{"formula": "Mg2Si (dimagnesium silicide)", "sg": "Fm-3m", "xc": "GGA-PBEsol", "GH [GPa]": 46.31, "VRH-averaged elastic modulus E [GPa]": 109.2, "elastic modulus C11 [GPa]": 119.2, "elastic modulus C12 [GPa]": 25.28, "elastic modulus C44 [GPa]": 45.88, "Voigt-Reuss-Hill Poisson ratio ν_VRH": 0.178, "experiment": "shear modulus = 47.6 GPa (Voigt average from measured stiffnesses), Young's modulus = 110 GPa (resonant ultrasound), C11 = 121 GPa, C12 = 22 GPa, C44 = 46.4 GPa (300 K), Poisson's ratio = 0.18"}
{"formula": "Hf3ZrC2S2", "sg": "P-3m1", "xc": "PET-OMat-S (machine-learned potential)", "GH [GPa]": 120.7, "VRH-averaged elastic modulus E [GPa]": 290.1, "largest normal-mode wavenumber at the simulation cell's Brillouin-zone center [cm^-1]": 595.4, "ΔE relative to the P3m1 configuration [meV atom⁻¹]": -0.032, "Voigt-Reuss-Hill Poisson ratio ν_VRH": 0.202, "aggregate compressional wave velocity VP [km s⁻¹]": 5.735}
{"formula": "Ag3Ir2Sc3", "sg": "P-62m", "xc": "MACE-MPA-0 (machine-learned potential)", "GH [GPa]": 36.73, "VRH-averaged elastic modulus E [GPa]": 97.16, "elastic modulus C11 [GPa]": 145.8, "elastic modulus C12 [GPa]": 68.40, "elastic modulus C13 [GPa]": 67.48, "elastic modulus C33 [GPa]": 125.4}
{"formula": "In2ZnGeO6", "sg": "R3", "xc": "SevenNet-l3i5+D3(BJ) (machine-learned potential)", "GH [GPa]": 55.51, "VRH-averaged elastic modulus E [GPa]": 147.1, "elastic modulus C11 [GPa]": 270.0, "elastic modulus C12 [GPa]": 137.0, "elastic modulus C13 [GPa]": 75.53, "elastic modulus C33 [GPa]": 186.2}
{"formula": "MnTiSe8", "sg": "P422", "xc": "MACE-MPA-0 (machine-learned potential)", "GH [GPa]": 16.49, "VRH-averaged elastic modulus E [GPa]": 41.15, "elastic modulus C11 [GPa]": 54.78, "elastic modulus C12 [GPa]": 20.20, "elastic modulus C13 [GPa]": 6.06, "elastic modulus C33 [GPa]": 70.78}
{"formula": "ZnPb2SnS4", "sg": "C2/m", "xc": "r²SCAN", "remark": "doubtful: it relaxed to a cell whose proportions differ from the given one's by over 8%", "GH [GPa]": 19.31, "VRH-averaged elastic modulus E [GPa]": 47.65, "Voigt-Reuss-Hill Poisson ratio ν_VRH": 0.234, "aggregate compressional wave velocity VP [km s⁻¹]": 3.022, "transverse acoustic velocity vT in polycrystalline form [km s⁻¹]": 1.781}
{"formula": "Ru3TaO8", "sg": "R-3", "xc": "SevenNet-0 (machine-learned potential)", "GH [GPa]": 82.36, "VRH-averaged elastic modulus E [GPa]": 222.6, "elastic modulus C11 [GPa]": 342.1, "elastic modulus C12 [GPa]": 177.2, "elastic modulus C13 [GPa]": 210.9, "elastic modulus C33 [GPa]": 375.1}
{"formula": "Ga4BN4Sb", "sg": "R3m", "xc": "MACE-MPA-0 (machine-learned potential)", "GH [GPa]": 24.16, "VRH-averaged elastic modulus E [GPa]": 65.65, "elastic modulus C11 [GPa]": 169.8, "elastic modulus C12 [GPa]": 117.0, "elastic modulus C13 [GPa]": 11.62, "elastic modulus C33 [GPa]": 123.2}
{"formula": "NiGeO3", "sg": "R32", "xc": "r²SCAN", "GH [GPa]": 111.0, "VRH-averaged elastic modulus E [GPa]": 286.1, "elastic modulus C11 [GPa]": 383.9, "elastic modulus C12 [GPa]": 165.7, "elastic modulus C13 [GPa]": 139.5, "elastic modulus C33 [GPa]": 380.3}
{"formula": "CuCo3Al2", "sg": "P4/mmm", "xc": "MACE-MPA-0 (machine-learned potential)", "GH [GPa]": 93.59, "VRH-averaged elastic modulus E [GPa]": 239.7, "elastic modulus C11 [GPa]": 261.9, "elastic modulus C12 [GPa]": 140.0, "elastic modulus C13 [GPa]": 148.8, "elastic modulus C33 [GPa]": 239.4}
{"formula": "BiCdPb3", "sg": "P21/m", "case": "at the lattice parameters of In3CdBi", "xc": "SevenNet-l3i5 (machine-learned potential)", "remark": "doubtful: it relaxed to a cell whose proportions differ from the given one's by over 8%", "GH [GPa]": 4.32, "VRH-averaged elastic modulus E [GPa]": 12.61, "Voigt-Reuss-Hill Poisson ratio ν_VRH": 0.460, "aggregate compressional wave velocity VP [km s⁻¹]": 2.293, "transverse acoustic velocity vT in polycrystalline form [km s⁻¹]": 0.628, "Debye characteristic temperature from elastic data [K]": 69.75}
{"formula": "gupeiite (triiron silicide)", "xc": "r²SCAN", "remark": "doubtful", "GH [GPa]": 48.43, "VRH-averaged elastic modulus E [GPa]": 133.1, "Voigt-Reuss-Hill Poisson ratio ν_VRH": 0.374, "experiment": "shear modulus = 88 GPa (experimental value quoted from Rausch and Kayser), Young's modulus = 228 GPa (experimental value quoted from Rausch and Kayser)"}
{"formula": "PdFr2F6", "sg": "Fm-3m", "xc": "PET-MAD-S 1.6 (machine-learned potential)", "GH [GPa]": 17.47, "VRH-averaged elastic modulus E [GPa]": 44.81, "elastic modulus C11 [GPa]": 50.70, "elastic modulus C12 [GPa]": 26.15, "elastic modulus C44 [GPa]": 22.13, "Voigt-Reuss-Hill Poisson ratio ν_VRH": 0.282}
{"formula": "NiIrBa2O6", "sg": "Fm-3m", "xc": "r²SCAN", "remark": "doubtful: the cell isn't fully relaxed", "GH [GPa]": 72.22, "VRH-averaged elastic modulus E [GPa]": 182.9, "elastic modulus C11 [GPa]": 205.5, "elastic modulus C12 [GPa]": 93.00, "elastic modulus C44 [GPa]": 85.35, "maximum site-projected spin moment [Bohr magnetons]": 1.734}
{"formula": "HgAg2SiS3Se", "sg": "Cm", "xc": "MACE-MPA-0 (machine-learned potential)", "GH [GPa]": 14.27, "VRH-averaged elastic modulus E [GPa]": 38.90, "Voigt-Reuss-Hill Poisson ratio ν_VRH": 0.363, "aggregate compressional wave velocity VP [km s⁻¹]": 3.518, "transverse acoustic velocity vT in polycrystalline form [km s⁻¹]": 1.633, "Debye characteristic temperature from elastic data [K]": 189.8}
{"formula": "BiTlKH", "sg": "P3m1", "case": "at the lattice parameters of KInBiH", "xc": "r²SCAN", "GH [GPa]": 11.06, "VRH-averaged elastic modulus E [GPa]": 28.17, "elastic modulus C11 [GPa]": 54.31, "elastic modulus C12 [GPa]": 23.90, "elastic modulus C13 [GPa]": 11.20, "elastic modulus C33 [GPa]": 18.64}
{"formula": "BaB6 (barium boride)", "sg": "Pm-3m", "xc": "PET-OMat-S (machine-learned potential)", "GH [GPa]": 125.9, "VRH-averaged elastic modulus E [GPa]": 283.8, "elastic modulus C11 [GPa]": 364.6, "elastic modulus C12 [GPa]": 7.88, "elastic modulus C44 [GPa]": 99.42, "Voigt-Reuss-Hill Poisson ratio ν_VRH": 0.127, "experiment": "Young's modulus = 385 GPa (CaB6 type)"}
{"formula": "Al2NiCuCo4", "sg": "Cmmm", "xc": "MACE-MPA-0 (machine-learned potential)", "GH [GPa]": 63.84, "VRH-averaged elastic modulus E [GPa]": 169.5, "Voigt-Reuss-Hill Poisson ratio ν_VRH": 0.327, "aggregate compressional wave velocity VP [km s⁻¹]": 5.785, "transverse acoustic velocity vT in polycrystalline form [km s⁻¹]": 2.931, "Debye characteristic temperature from elastic data [K]": 433.3}
{"formula": "Pt5Co2Fe", "sg": "Imma", "xc": "PET-OMat-S (machine-learned potential)", "GH [GPa]": 92.63, "VRH-averaged elastic modulus E [GPa]": 228.4, "largest normal-mode wavenumber at the simulation cell's Brillouin-zone center [cm^-1]": 222.3, "ΔE relative to the Cmmm configuration [meV atom⁻¹]": -12.55, "Voigt-Reuss-Hill Poisson ratio ν_VRH": 0.233, "aggregate compressional wave velocity VP [km s⁻¹]": 3.977}
{"formula": "HfLu5N6", "sg": "C2/m", "xc": "PET-OMat-S (machine-learned potential)", "GH [GPa]": 150.5, "VRH-averaged elastic modulus E [GPa]": 358.0, "Voigt-Reuss-Hill Poisson ratio ν_VRH": 0.190, "aggregate compressional wave velocity VP [km s⁻¹]": 5.695, "transverse acoustic velocity vT in polycrystalline form [km s⁻¹]": 3.525, "Debye characteristic temperature from elastic data [K]": 492.2}
{"formula": "Co2PdSi2", "sg": "P3m1", "xc": "PET-OMat-S (machine-learned potential)", "GH [GPa]": 24.91, "VRH-averaged elastic modulus E [GPa]": 70.97, "elastic modulus C11 [GPa]": 173.8, "elastic modulus C12 [GPa]": 162.6, "elastic modulus C13 [GPa]": 137.2, "elastic modulus C33 [GPa]": 192.7}
{"formula": "Cs2AgCoCl6", "sg": "P-3m1", "case": "on the lattice of Rb2AgCoCl6", "xc": "GGA-PBEsol", "GH [GPa]": 6.29, "VRH-averaged elastic modulus E [GPa]": 16.40, "elastic modulus C11 [GPa]": 37.05, "elastic modulus C12 [GPa]": 12.26, "elastic modulus C13 [GPa]": 0.04}
{"formula": "K2CsF3", "sg": "P-3m1", "xc": "vdW-DF-cx", "GH [GPa]": 16.10, "VRH-averaged elastic modulus E [GPa]": 40.69, "elastic modulus C11 [GPa]": 49.13, "elastic modulus C12 [GPa]": 15.89, "elastic modulus C13 [GPa]": 21.20}
{"formula": "GaLa2O2", "sg": "I4/mmm", "xc": "MACE-MPA-0 (machine-learned potential)", "GH [GPa]": 23.85, "VRH-averaged elastic modulus E [GPa]": 61.55, "elastic modulus C11 [GPa]": 114.8, "elastic modulus C12 [GPa]": 21.88, "elastic modulus C13 [GPa]": 32.68, "elastic modulus C33 [GPa]": 55.81}